Calculated properties

TiY3O [Pm-3m] | SevenNet-l3i5 (machine-learned potential) | volume 21.0 Å³/atom
D0a Ni3Nb, ε_biax = +1.6% in the (010) plane | r²SCAN+SOC | volume 12.3 Å³/atom [experiment: unstrained Ni3Nb (Pmmn): volume 12.32 Å³/atom (diffraction)]